DFT results

As measured, Sr3SiO (Pnma) has a band gap of 0.84 eV (powder, diffuse reflectance). At the DFT-HSE06 level, Sr₃SiO (#74) shows a computed band gap of 0.6 eV.
According to DFT-r2SCAN, YSc2HfS6 (R3) has a nearest neighbours (Hf–S) of 2.55 Å, a nearest neighbours (Sc–S) of 2.55 Å and a nearest neighbours (Y–S) of 2.68 Å.
At the r2SCAN+rVV10 level, MgSb₂ (#71) shows a colour CIELAB (L*) of 83, a colour CIELAB (a*) of 1, a colour CIELAB (b*) of -2 and a colour CIELAB (C*) of 2.
According to r2SCAN+rVV10 shifted to the HSE06 gap, C21H13CdNO4 (P-1) has a refractive index at long wavelengths of 1.89, an electronic permittivity of 3.57, a refractive index at 589 nm of 1.98, a birefringence at long wavelengths of 0.503, a birefringence at 589 nm of 0.607 and a Abbe number of 12.
At the DFT-r2SCAN level, ThSc3Ru4 (R-3m) shows a wavelength (dip in reflectance) of 420 nm and a reflectance (dip in reflectance) of 45 %.
According to DFT-r2SCAN, Mg₂Ag₅Ga₅ (#12) has an energy of formation of 0.0 eV per atom.
At the DFT-r2SCAN level, MnNiAl2 (P4/mmm) shows an absorption of a small sphere in water (400 to 700 nm) of 18 μm²/μm³ and an absorption of a small sphere in water (700 to 1350 nm) of 6.9 μm²/μm³.
At the DFT-r2SCAN level, In4GaSn2 (R-3m) shows a reflectance (450 nm) of 80 %, a reflectance (550 nm) of 75 %, a reflectance (633 nm) of 80 % and a reflectance (650 nm) of 81 %.